Computed values

Calculations on Cu3In2AlO6 (P-3m1) with DFT (PBE) yield a calculated smallest valence-to-conduction band gap at the same k-point of 1.038 eV.
With DFT (PBE), we obtain for C1 O4 Sn1 (C2/m, #12) a calculated smallest valence-to-conduction band gap at the same k-point of 1.443 eV.
Experiment gives unstrained CdS (wurtzite, P63mc) a band gap of 2.42 eV (at Γ). With hybrid DFT (HSE06), we obtain for CdS (cadmium monosulfide) (P6$_3$mc, #186) (keeping the CdSe lattice) a calculated smallest valence-to-conduction band gap at the same k-point of 1.944 eV.
Calculations on ordered Sc$_{0.25}$Al$_{0.25}$Ga$_{0.5}$N (R3m, #160) with vdW-DF yield a calculated smallest valence-to-conduction band gap at the same k-point of 1.954 eV.
Calculations on nitrate of potash-IV (+2% isotropic strain within the (001) plane) with HSE06@PBE yield a calculated smallest valence-to-conduction band gap at the same k-point of 5.052 eV.
Calculations on ordered Mg$_{0.5}$Hg$_{0.5}$Te (P3m1, #156) with GW (G0W0 from LDA) yield a calculated smallest valence-to-conduction band gap at the same k-point of 0.677 eV.
With DFT (PBE), we obtain for an atomically thin sheet of InBr (indium monobromide) a calculated smallest valence-to-conduction band gap at the same k-point of 2.416 eV.
In the lab, Cd0.25Zn0.75O (alloy, P63mc) shows a band gap of 2.46 eV (film, near-band-edge luminescence). With revTPSS, we obtain for ordered Cd$_{0.25}$Zn$_{0.75}$O (R3m, #160) (keeping the MgZn$_3$O$_4$ lattice) (remark: doubtful: the gap is so narrow that the bands may be crossed or inverted) a calculated smallest valence-to-conduction band gap at the same k-point of 0.042 eV.
Calculations on Al2 As1 Ga4 P5 (Cm, #8) (-2% isotropic strain within the (001) plane) with GW (G0W0 from PBE) yield a calculated smallest valence-to-conduction band gap at the same k-point of 2.195 eV.
In the lab, Al2 Ga1 N3 (alloy, P63mc) shows a band gap of 4.87 eV (film, optical transmittance and reflectance). With B3LYP, we obtain for Al2 Ga1 N3 (Cmc2$_1$, #36) a calculated smallest valence-to-conduction band gap at the same k-point of 5.093 eV.
Calculations on MgCdZn2Te4 (Cm) with DFT (r2SCAN) yield a calculated smallest valence-to-conduction band gap at the same k-point of 1.793 eV.
With DFT (PBEsol), we obtain for an atomically thin sheet of Mo1 S1 Se1 a calculated smallest valence-to-conduction band gap at the same k-point of 1.710 eV.
With DFT (PBE), we obtain for C3 Si2 Ti1 (P3m1, #156) a calculated smallest valence-to-conduction band gap at the same k-point of 1.167 eV.
Calculations on YScO3 (Pnma) (+1.5% biaxial strain in the (001) plane) with BLYP yield a calculated smallest valence-to-conduction band gap at the same k-point of 4.450 eV.
Calculations on ordered W$_{0.25}$Mo$_{0.75}$S$_2$ (Pmm2, #25) (-1% isotropic strain within the (010) plane) with HSE06@PBE yield a calculated smallest valence-to-conduction band gap at the same k-point of 1.926 eV.
With SCAN, we obtain for ordered Ge$_{0.875}$Si$_{0.125}$ (C2/m, #12) ((001) in-plane biaxial strain of +1%, no out-of-plane cell relaxation) a calculated smallest valence-to-conduction band gap at the same k-point of 0.308 eV.
Calculations on Ge8S2Se5Te (Pm) with HSE06@PBE yield a calculated smallest valence-to-conduction band gap at the same k-point of 1.074 eV.
Calculations on a sheet of AlN with DFT (PBE) yield a calculated smallest valence-to-conduction band gap at the same k-point of 3.704 eV.
Calculations on CsTlCl2 (P-3m1) (on the lattice of CsTlBr2) with PBE0@PBE yield a calculated smallest valence-to-conduction band gap at the same k-point of 5.448 eV.
Calculations on ordered Ga$_{0.5}$Al$_{0.5}$N (P3m1, #156) (uniaxial strain ε = -0.5% along [1$\bar{1}$00]) with DFT (PBEsol) yield a calculated smallest valence-to-conduction band gap at the same k-point of 2.825 eV.
With PBE0@PBE, we obtain for Hf1 N4 Si2 (P2$_1$/m, #11) a calculated smallest valence-to-conduction band gap at the same k-point of 4.327 eV.
When Hf3N4 (I-43d) is measured, the band gap is 1.8 eV (at an unstated temperature, by x-ray absorption and emission). With PW91, we obtain for cubic trihafnium tetranitride (I$\bar{4}$3d, #220) a calculated smallest valence-to-conduction band gap at the same k-point of 1.037 eV.
In the lab, unstrained SrTiO3 (Pm-3m) shows a smallest direct gap of 3.74 eV (photoelectrolysis quantum efficiency). Calculations on cubic strontium titanium trioxide (-3.6% isotropic strain within the (110) plane) with GLLB-SC yield a calculated smallest valence-to-conduction band gap at the same k-point of 3.960 eV.
With HSE06@PBE, we obtain for an atomically thin sheet of Pt1 S1 Se1 (under an in-plane biaxial strain of +4.8%) a calculated smallest valence-to-conduction band gap at the same k-point of 1.824 eV.